{"formula": "SnPb4Se5", "sg": "R-3m", "case": "+2.4% uniaxial strain along [1-100]", "xc": "GFN1-xTB (tight binding)", "strain energy [meV atom⁻¹]": 2.691, "uniaxial stress (tension positive) [GPa]": 1.415}
{"formula": "RhCu2Al4", "sg": "Cmmm", "xc": "GGA-PBEsol", "mean density of states in a window of roughly ±0.2 eV centred on E_F [states/eV per atom]": 0.244}
{"formula": "Mg2Zn3S5", "sg": "Imm2", "case": "+0.5% uniaxial strain along [010]", "xc": "HSE", "d_max from S to its first coordination shell [angstrom]": 2.447, "⟨ε_⊥⟩ [%]": -0.159}
{"formula": "wurtzite InP", "sg": "P63mc", "xc": "GGA-PBEsol", "atomic volume [Å³ per atom]": 25.4, "expt.": "InP (F-43m): volume = 25.27 Å³/atom (diffraction)"}
{"formula": "MnFe2Zn3", "sg": "Cmmm", "xc": "PBEsol+DMFT", "computed band gap [eV]": 0.00}
{"formula": "Co3Pt4Cu5", "sg": "P3m1", "case": "+1.5% uniaxial strain along [11-20]", "xc": "AM05", "mean density of states in a window of roughly ±0.4 eV centred on E_F [states/eV per atom]": 0.767, "degree of spin polarisation around E_F [%]": -33.41, "largest local spin magnetic moment μ_spin [Bohr magnetons]": 1.754}
{"formula": "ZrRu3N4", "sg": "Cmmm", "xc": "GGA-PBEsol", "density [g/cm^3]": 9.330, "average distance from each atom to its closest neighbor [angstrom]": 2.116, "unit-cell parameter a [angstrom]": 5.650, "lattice constant b [angstrom]": 8.663, "unit-cell parameter c [angstrom]": 3.276, "avg. NN distance at the Ru site (6 neighbors) [angstrom]": 2.139}
{"formula": "BaRhIrSn2", "sg": "I-4m2", "case": "+1.2% biaxial strain in the (100) plane", "xc": "r²SCAN", "mean density of states in a window of roughly ±0.2 eV centred on E_F [states/eV per atom]": 0.357, "strain energy [meV atom⁻¹]": 2.469, "average of the two in-plane principal stresses (tension taken as positive) [GPa]": 1.305}
{"formula": "C10H16N2O3Se4", "sg": "C2/c", "case": "on the lattice of C10H16N2O3S4", "xc": "HSE06+D3(BJ)", "computed band gap [eV]": 3.34}
{"formula": "GeSi3", "sg": "P-4m2", "xc": "r²SCAN", "ΔH_f [eV/atom]": 0.01}
{"formula": "neptunium trihydride (NpH3)", "sg": "P-3m1", "case": "+3.6% biaxial strain in the (0001) plane, other dimensions held", "xc": "MACE-MPA-0 (machine-learned potential)", "remark": "doubtful", "strain energy [meV atom⁻¹]": 17.49, "average of the two in-plane principal stresses (tension taken as positive) [GPa]": 7.339}
{"formula": "WRu2Pt", "sg": "Amm2", "xc": "revTPSS", "mean density of states in a window of roughly ±0.2 eV centred on E_F [states/eV per atom]": 0.753}